First-principles data

r2SCAN+rVV10 gives HgCrO4 (Pmn21) a formation energy of -1.34 eV/atom.

hybrid DFT (HSE06) predicts that Sr4Zr3(CN2)10 (P2221, No. 17) has a computed band gap of 3.81 eV.

DFT (r2SCAN) gives CaYAlO4 (I4mm) a formation energy of -3.51 eV/atom.

hybrid DFT (HSE06) predicts that BaNb2O6 (P4, No. 75) has a computed band gap of 3.94 eV. Experimentally, BaNb2O6 (C2221) has a band gap of 3.84 eV (powder, diffuse reflectance).